{"compound": "Mg6GeO8", "space_group": "Fm-3m, cubic", "system": "P = 6 GPa", "method": "GGA-PBEsol", "remark": "without LO-TO splitting", "highest Γ-point phonon frequency [cm^-1]": 615}
{"compound": "Cu2CdSnSe3Te", "space_group": "Cm, monoclinic", "system": "(010) plane strained biaxially by -1.5%, remaining dimensions unchanged", "method": "r2SCAN meta-GGA", "energy relative to the unstrained structure [meV/atom]": 4.848, "average in-plane stress (σxx + σyy)/2 (tensile > 0) [GPa]": -2.070}
{"compound": "ZnIn2SnN4", "space_group": "I-4, tetragonal", "system": "[100], [001] shear strain component = +6.75%", "method": "N12", "wavenumber of the lowest-lying optical phonon at the Brillouin zone centre (negative if imaginary) [cm^-1]": 127.9}
{"compound": "TaRu3Ge2", "space_group": "P4/mmm, tetragonal", "method": "HSE06 hybrid DFT", "average volume per atom [Å3/atom]": 14.1}
{"compound": "TiHf2B6", "space_group": "P6/mmm, hexagonal", "method": "PET-OMat-S (machine-learned potential)", "arithmetic mean of the Voigt and Reuss shear moduli [GPa]": 233.5, "Hill-averaged Young's modulus [GPa]": 529.6, "stiffness matrix element C11 [GPa]": 588.9, "stiffness matrix element C12 [GPa]": 47.69, "stiffness matrix element C13 [GPa]": 124.5, "stiffness matrix element C33 [GPa]": 410.5}
{"compound": "LaIrGa3", "space_group": "I4mm, tetragonal", "method": "AM05", "mean density of states in a window of roughly ±0.2 eV centred on EF [states/eV per atom]": 0.576}
{"compound": "In2GaAs2Sb", "space_group": "P3m1, trigonal", "system": "+1.6% uniaxial deformation along [0001], cell otherwise fixed", "method": "optB86b-vdW", "mean density of states in a window of roughly ±0.2 eV centred on EF [states/eV per atom]": 0.080}
{"compound": "Pt6AuAs", "space_group": "Fm-3m, cubic", "system": "in the unit cell of Pt6AuSb", "method": "GGA-PBEsol", "remark": "without LO-TO splitting", "highest Γ-point phonon frequency [cm^-1]": 178}
{"compound": "Ba2InRh3O8", "space_group": "R3m, rhombohedral", "method": "PBEsol+DMFT", "largest persistent d-electron local moment in the paramagnet [μB]": 0.000, "max. instantaneous d moment [μB]": 1.006}
{"compound": "Zr2VMoGa2", "space_group": "P-4m2, tetragonal", "method": "HSE06 hybrid DFT", "heat of formation [eV per atom]": -0.49}
{"compound": "LiIn2AlCl6", "space_group": "Fm-3m, cubic", "method": "HSE06+BSE", "index of refraction at 589 nm (excitons included)": 2.292}
{"compound": "Mn3Ga2Al", "space_group": "Cmmm, orthorhombic", "method": "r2SCAN+rVV10", "mean density of states in a window of roughly ±0.2 eV centred on EF [states/eV per atom]": 0.443, "DOS spin polarization near EF [%]": -33.80, "highest spin moment of any atom [μB]": 2.971}
{"compound": "InGa3P2Sb2", "space_group": "P3m1, trigonal", "system": "+1.5% (0001) biaxial strain", "method": "r2SCAN meta-GGA", "mean density of states in a window of roughly ±0.2 eV centred on EF [states/eV per atom]": 0.033, "energy relative to the unstrained structure [meV/atom]": 5.078, "average in-plane stress (σxx + σyy)/2 (tensile > 0) [GPa]": 2.038}
{"compound": "CdMg4SSe4", "space_group": "I-4m2, tetragonal", "method": "WC", "theoretical Eg (direct) [eV]": 1.887}
{"compound": "NbOBr2", "space_group": "C2", "method": "HSE06+D3(BJ)", "average volume per atom [Å3/atom]": 22.0}
{"compound": "Al2CO (aluminum monoxycarbide)", "space_group": "R-3m, rhombohedral", "system": "+2% (11-20) biaxial strain", "method": "r2SCAN meta-GGA", "theoretical Eg (direct) [eV]": 0.920}
{"compound": "BaSrTe2", "space_group": "P4/mmm, tetragonal", "system": "+1% axial strain in the [001] direction", "method": "MGGAC", "theoretical VBM–CBM gap [eV]": 2.47}
{"compound": "TiCu2Zn", "space_group": "Fm-3m", "method": "revTPSS", "theoretical VBM–CBM gap [eV]": 0.00}
{"compound": "double perovskite MgLa2GeO6", "method": "GGA-PBEsol", "ε(0)": 27.7}
{"compound": "K2FeGeTe4", "space_group": "I-42m, tetragonal", "system": "+0.5% axial strain in the [001] direction", "method": "GGA-PBEsol", "remark": "without LO-TO splitting", "highest Γ-point phonon frequency [cm^-1]": 242}
{"compound": "AlB2-type ScB2", "space_group": "P6/mmm", "system": "-0.8% biaxial strain in the (0001) plane", "method": "DFT-LDA", "theoretical VBM–CBM gap [eV]": 0.00, "experimental value": "unstrained ScB2 (P6/mmm): band gap = 0 eV (a metal, no gap)"}
{"compound": "NiPt3", "space_group": "Pm-3m", "system": "on the lattice of TaPt3", "method": "r2SCAN meta-GGA", "mean density of states in a window of roughly ±0.2 eV centred on EF [states/eV per atom]": 1.394, "Fermi-surface average of vF [10⁵ m/s]": 2.981, "highest spin moment of any atom [μB]": 1.110}
{"compound": "LuCoPO", "space_group": "P4/nmm, tetragonal", "system": "+0.75% (001) biaxial strain", "method": "PBEsol+DMFT", "largest persistent d-electron local moment in the paramagnet [μB]": 0.267, "max. instantaneous d moment [μB]": 1.398, "quasi-particle mass in units of the bare band mass": 1.478}
{"compound": "Zr4SiGe3Te2Se2", "space_group": "Fmm2, orthorhombic", "method": "MACE-MPA-0 (machine-learned potential)", "remark": "doubtful: it relaxed to a cell whose proportions differ from the given one's by over 8%", "polycrystalline shear wave velocity [km s⁻¹]": 3.258, "elastic Debye temperature θD [K]": 392.9}
{"compound": "Ga3In2P4Sb", "space_group": "Cm, monoclinic", "method": "optPBE-vdW", "remark": "doubtful: the gap is so narrow that the bands may be inverted", "harmonic average of the effective mass of holes over crystal directions [m_e]": 0.069}
{"compound": "Pt5GaP", "space_group": "P4/mmm, tetragonal", "method": "HSE06 hybrid DFT", "theoretical VBM–CBM gap [eV]": 0.00}
{"compound": "MgCdNb2S7", "space_group": "C2, monoclinic", "method": "r2SCAN+rVV10", "remark": "doubtful: it includes the strain energy of another functional's geometry", "heat of formation [eV per atom]": -0.94}
{"compound": "TiIn6", "space_group": "Fm-3m, cubic", "system": "in the unit cell of ZrIn6", "method": "r2SCAN meta-GGA", "remark": "doubtful", "highest spin moment of any atom [μB]": 0.379}
{"compound": "Ni9InSb2", "space_group": "P-3m1, trigonal", "method": "rVV10", "mean density of states in a window of roughly ±0.4 eV centred on EF [states/eV per atom]": 0.757}
{"compound": "CuLaO2", "space_group": "R-3m, rhombohedral", "method": "r2SCAN+D3(BJ)", "harmonic average of the effective mass of holes over crystal directions [m_e]": 1.395}
{"compound": "hexagonal Fe3Sn", "method": "DFT-LDA", "mean density of states in a window of roughly ±0.2 eV centred on EF [states/eV per atom]": 0.740, "DOS spin polarization near EF [%]": -9.09, "highest spin moment of any atom [μB]": 2.232, "experimental value": "ordered moment = 2.27 μB (single crystal, for Fe, 2 K, SQUID saturation magnetisation per Fe)"}
{"compound": "YSc3In2N6", "space_group": "P3m1", "system": "+1.5% biaxial strain in the (10-10) plane", "method": "r2SCAN+D3(BJ)-ATM+SOC", "energy relative to the unstrained structure [meV/atom]": 7.099, "average in-plane stress (σxx + σyy)/2 (tensile > 0) [GPa]": 6.034}